VAl2O5 in C2/c by HSE06 => calculated least direct gap 3.36 eV
KAlS2O8 in P-3m1 by an optimally tuned hybrid => calculated band gap 10.54 eV
GaScZnO4 in R3m by the study of doping limits (r²SCAN, against HSE06's band edges) => n-type doping limit below the conduction-band bottom 0.75 eV, p-type doping limit above the valence-band top 2.09 eV
ZnGa2GeN4 in I-42m, (110) surface, against: GaN by DD-RSH-CAM, as a correction to r²SCAN+rVV10 => ionisation energy by DD-RSH-CAM 6.94 eV, electron affinity by DD-RSH-CAM 3.45 eV
K2CuNbSe4 in Fddd, Zr on Nb's site by the study of a defect (r²SCAN+rVV10, along one configuration coordinate) => defect's Huang-Rhys factor 14.5, room-temperature width of the acceptor's emission band 0.28 eV
SiSe in Cmc21 by G0W0 with spin-orbit coupling => calculated band gap 1.37 eV
perovskite-type Rh3LuB, (111) slab by r²SCAN => work function 4.68 eV
Sn3AuBa in I4mm, (103) slab by LDA => surface energy 0.71 J/m2
Ba5Sc6O14 in Cmc21, interstitial F by r²SCAN, against HSE06's band edges => defect's donor level, below the conduction-band bottom 3.74 eV, defect's acceptor level, above the valence-band top 1.32 eV, defect's deepest level, from the nearer band edge 1.32 eV
Rh7B3 in P63mc, (0001) slab by r²SCAN => adsorption energy of CO by r2SCAN -2.393 eV
Mo2Ta3 in R-3m by r²SCAN => density 14.41 g/cm³, energy above competing phases -1 meV/atom, cohesive energy 7.20 eV/atom, states at Fermi level 0.74 per eV per atom
Ir4MgB4 in P42/n, (130) slab by r²SCAN => work function 5.08 eV
Sb2Se2S in R-3m by HSE06 => calculated least direct gap 0.16 eV, calculated band gap with spin-orbit coupling 0.00 eV; vs experiment: Sb2Se2S (alloy, Pnma): band gap = 1.25 eV (nanostructure, optical absorption)
AlCd2AgTe4 in I-42m, (110) slab by HSE06, as a correction to r²SCAN+rVV10 (remark: about 0.3 eV less on a face of like energy) => ionisation energy by HSE06 5.70 eV, electron affinity by HSE06 3.73 eV
CaZrN2 in R-3m by r²SCANh => volume 13.2 Å³/atom
ScFeSi in Pnma, (101) surface by r²SCAN => work function 3.34 eV
Sn3AgBa in I4mm by r²SCAN+rVV10 => shear modulus 21 GPa, Young's modulus 56 GPa
SnIn2PdBa in I4mm by r²SCAN => energy of formation -0.67 eV/atom
Sc3TeSe in P21/m, (001) slab by r²SCAN => work function 3.53 eV
VSi2O6 in C2/c by HSE06 (remark: the magnetic order is undecided) => net moment 0.00 μB/atom
AlBe3Nb2 in P63/mmc, (11-21) slab by r²SCAN => surface energy 2.70 J/m2
ScBiO4 in P2/c, (101) slab by r²SCAN => surface energy 1.06 J/m2
tetragonal PbTeO3, fluorine incorporated on the oxygen sublattice by the study of a defect in HSE06 (with r²SCAN+rVV10's lattice and size correction) => defect's acceptor level by HSE06, above the valence-band top 2.13 eV, defect's deepest level by HSE06, from the nearer band edge 1.67 eV, dopant donor level below the conduction-band bottom, by HSE06 1.67 eV
TaCuAg2Te4 in P-42m, neutral tellurium-site vacancy by r²SCAN+rVV10 => change of the net moment by a vacancy 0.00 μB